Calculated properties

GFN1-xTB (tight binding) gives HfTi3O8 in Immm a volume per atom of 9.7 Å^3/atom. DFT (PBEsol) predicts that C40 TiSi2 in P6222 (at 4.5 GPa) has a volume per atom of 13.4 Å^3/atom. When TiSi2 (Fddd) at ambient pressure is measured, the volume is 14.14 Å³/atom (diffraction). DFT (r2SCAN) predicts that Ta4Ir5P5 in I-4 (at 4 GPa) has a volume per atom of 17.5 Å^3/atom. SevenNet-l3i5 (machine-learned potential) predicts that Pd2NiIn4 in R-3m has a volume per atom of 20.8 Å^3/atom. DFT (PBEsol) predicts that ordered Mg$_{0.5}$Zn$_{0.5}$Se in I$\bar{4}$2d, tetragonal has a volume per atom of 24.2 Å^3/atom. DFT (r2SCAN) predicts that VCoGe in Pnma, orthorhombic (biaxially strained by -0.8% in the (001) plane) has a volume per atom of 12.5 Å^3/atom. DFT (r2SCAN) gives PbCd$_{2}$ZnSe$_{4}$ in Cm, monoclinic a volume per atom of 28.9 Å^3/atom. DFT (r2SCAN) gives Ba$_{2}$CaMoO$_{6}$ in C2/m, monoclinic a volume per atom of 14.8 Å^3/atom. When Ba2CaMoO6 (Fm-3m) is measured, the volume is 14.71 Å³/atom (diffraction). DFT (PBEsol) predicts that CoTi$_{2}$Te$_{4}$ in C2/m, monoclinic has a volume per atom of 21.2 Å^3/atom. DFT (r2SCAN) predicts that Ti$_{2}$Mo$_{2}$AgCu$_{3}$ in P4mm, tetragonal has a volume per atom of 14.6 Å^3/atom. DFT (PBEsol) gives Y$_{4}$RuNi$_{3}$ in I4/mmm, tetragonal (50% unlike-species pairs, I4/mmm ordering) a volume per atom of 18.6 Å^3/atom. DFT (r2SCAN) predicts that RuPt$_{2}$AgAl$_{4}$ in R$\bar{3}$m, rhombohedral has a volume per atom of 14.3 Å^3/atom. DFT (PBEsol) predicts that Lu$_{4}$CuIn$_{3}$ in P4/mmm, tetragonal has a volume per atom of 22.6 Å^3/atom. DFT (LDA) gives tetragonal CHN (remark: doubtful: it relaxed to a cell whose proportions differ from the given one's by over 8%) a volume per atom of 10.5 Å^3/atom. SOGGA predicts that Ag$_{4}$PbGeS$_{6}$ in Cm, monoclinic (at 8 gigapascals) has a volume per atom of 17.8 Å^3/atom. DFT (PBEsol) gives MoCoFe$_{2}$ in P4/mmm, tetragonal a volume per atom of 11.3 Å^3/atom.